First-principles data

compound & space group & system & method & c-axis lattice thermal conductivity at 300 K from the Boltzmann transport equation with r2SCAN [W m⁻¹ K⁻¹] & expt. \\
\hline
tetragonal yttrium orthovanadate & I4₁/amd & temperature: 300 & DFT-r2SCAN & 11.45 & thermal conductivity 12.1 W/(m K) (along c, 295 K, quasi-one-dimensional flash method) \\
orthorhombic Pd₂RbCsTe₄ & C222₁ & temperature: 300 & r²SCAN+rVV10 & 0.32 & - \\
wurtzite boron arsenide & P6₃mc & temperature: 300 & DFT-r2SCAN & 884.94 & BAs (zincblende, F-43m): thermal conductivity 11.4 W/(cm K) \\
trigonal Ga₂MgAs₂S₄ & P3̄m1 & temperature: 300 & r²SCAN+rVV10 & 0.76 & - \\